First-principles data

L10 VIr [P4/mmm], +3.6% shear strain between [110] and [001] by DFT-PBEsol (remark: without LO-TO splitting) → highest-frequency Γ mode without LO–TO splitting 255 cm^-1
VHgBr4 [C2/m] by r2SCAN+D3(BJ) (remark: not the ground state) → lowest zone-centre optic mode frequency (negative when imaginary) 46.82 cm^-1
rhombohedral BeZn3Se3Te [R3m, No. 160] by hybrid DFT (HSE06) → mean atomic volume 23.1 Å³ per atom
monoclinic Y2AuZn [Pm, No. 6] by DFT-PBEsol → mean atomic volume 22.7 Å³ per atom
trigonal In2Al4N3As3 [P3m1, No. 156] by DFT (r2SCAN) → mean atomic volume 17.8 Å³ per atom
orthorhombic Pb3CdTe4 [Pmmm, No. 47] by DFT (r2SCAN) → mean atomic volume 33.2 Å³ per atom
tetragonal Zr2NbAu [P4/mmm, No. 123] by DFT (r2SCAN) (remark: without LO-TO splitting) → highest-frequency Γ mode without LO–TO splitting 198 cm^-1
hexagonal Co3Ni [P-6m2, No. 187] by SOGGA11 → total magnetic moment per atom 1.38 Bohr magnetons per atom
tetragonal SrMg2Sn2 [I4/mmm, No. 139] by DFT (r2SCAN) → a 4.769 angstrom, unit cell dimension c 12.38 angstrom, theoretical density 4.407 g/cm^3, mean distance to the closest neighbouring atom 3.047 angstrom, shortest Sr nearest-neighbour distance 3.667 angstrom, longest Sr–X distance (X = first-shell neighbor) 3.907 angstrom
In4GaAlNP5 [Cm] by DFT (r2SCAN) → ΔEf -0.29 eV per atom
Cs2KMoBrF5 [I4mm], -1.5% biaxial strain in the (001) plane by hybrid DFT (HSE06) → strain perpendicular to the (001) plane 3.198 %
hexagonal Zr6NiGa2 [P-62m, No. 189], at 2 GPa by DFT-PBEsol → theoretical band-gap energy 0.00 eV
VPt [P4/mmm], -2% uniaxial strain along [001] by PBEsol+D3(BJ)-ATM (remark: without LO-TO splitting) → highest-frequency Γ mode without LO–TO splitting 257 cm^-1
CdPb3S3Se [R3m] by SCAN0 → theoretical band-gap energy 1.68 eV
tetragonal CsMgAs [P4/nmm, No. 129] by DFT-PBEsol (remark: doubtful) → orientationally averaged electronic relative permittivity εr,∞ 7.420, static refractive index n(0) averaged over directions 2.724
rhombohedral GaAl2BAs4 [R3m, No. 160] by GFN1-xTB (tight binding) → elastic modulus C44 26.71 GPa, Poisson's ratio (Hill) 0.337, empirically predicted hardness HV 4.398 GPa, longitudinal sound velocity vl (polycrystalline) 5.137 km s⁻¹, S-wave velocity of the polycrystalline material 2.548 km s⁻¹, θD from elastic constants 313.2 K
trigonal ordered Cd0.75Hg0.25Se0.625Te0.375 [P3m1, No. 156] by DFT-PBEsol → K0 47 GPa
rhombohedral Y2PtTe [R3m, No. 160] by rev-vdW-DF2 → N(E) within ~0.2 eV of EF 0.322 states/eV per atom, average Fermi velocity 3.285 10⁵ m/s
Ta2Nb [I4/mmm] by PET-MAD-S 1.6 (machine-learned potential) → lowest zone-centre optic mode frequency (negative when imaginary) 117.1 cm^-1
Ga4Al2As5Sb [P3m1] by hybrid DFT (HSE06) → ΔEf -0.43 eV per atom
trigonal ordered Mg0.75Zn0.25O [P3m1, No. 156] by DFT (r2SCAN) → a 3.239 angstrom, unit cell dimension c 10.41 angstrom, theoretical density 3.551 g/cm^3, mean distance to the closest neighbouring atom 1.970 angstrom, shortest O nearest-neighbour distance 1.961 angstrom, longest O–X distance (X = first-shell neighbor) 1.984 angstrom
Mg2V2O7 [C2/m], -1% biaxial strain in the (100) plane by DFT (LDA) → mean atomic volume 11.7 Å³ per atom; vs observed: unstrained Mg2V2O7 (P-1): volume = 12.13 Å³/atom (diffraction)
LaPt5 [Cmmm] by HISS → theoretical band-gap energy 0.00 eV; vs observed: LaPt5 (CaCu5 type, P6/mmm): band gap = 0 eV (a metal, no gap)
tetragonal ordered In0.5Al0.5As0.25Sb0.75 [P-4m2, No. 115], fixed In2Al2PSb3 cell by hybrid DFT (HSE06) → theoretical minimum vertical band gap 1.096 eV
rhombohedral zinc selenide [R3m, No. 160], (0001)-plane biaxial strain: -1% by hybrid DFT (HSE06) (remark: without LO-TO splitting) → highest-frequency Γ mode without LO–TO splitting 239 cm^-1; vs observed: unstrained ZnSe (zinc blende, F-43m): highest zone-centre phonon = 205 cm⁻¹ (powder, 300 K, Raman scattering)
monoclinic K2Pb2S3 [C2/m, No. 12] by DFT (r2SCAN) → orientationally averaged electronic relative permittivity εr,∞ 5.559, static refractive index n(0) averaged over directions 2.358
trigonal In5AlN6 [P31m, No. 157] by DFT (r2SCAN) → mean atomic volume 14.6 Å³ per atom
orthorhombic ordered In0.75Al0.25As [Pmm2, No. 25] by AM05 → mean atomic volume 26.9 Å³ per atom
rhombohedral ordered Cd0.75Hg0.25S [R3m, No. 160] by r2SCAN0 → mean atomic volume 25.2 Å³ per atom
Hf2PdN [R-3m] by DFT-PBEsol (remark: doubtful) → c-axis resistivity scaling figure of merit (ρ0λ) 26.62 10⁻¹⁶ Ω m²
tetragonal Fe5Ni [P4/mmm, No. 123] by PET-OMat-S (machine-learned potential) (remark: not the ground state; without LO-TO splitting) → highest-frequency Γ mode without LO–TO splitting 308 cm^-1
L10 MnRh [P4/mmm] by MACE-MPA-0 (machine-learned potential) (remark: without LO-TO splitting) → highest-frequency Γ mode without LO–TO splitting 197 cm^-1